Calculated properties

Task: estimate the GW (G0W0@PBEsol) result for InGa2AlP4 (space group Pm).
Answer: theoretical band gap 1.80 eV

Q: What does GGA-PBE give for InN(10-10) surface (6.1 Å thin film)?
A: The theoretical band gap is 0.67 eV.
In the lab, bulk InN (P63mc) shows a band gap of 0.7 eV (photoluminescence).

Q: What does PBE+D3(BJ) give for a sheet of In4TeSeS2 (space group Cm) (2 layers)?
A: The theoretical band gap is 1.10 eV.

Task: estimate the HSE06@PBE result for Ga3Al3As2N4 (space group Cm, No. 8).
Answer: theoretical band gap 2.65 eV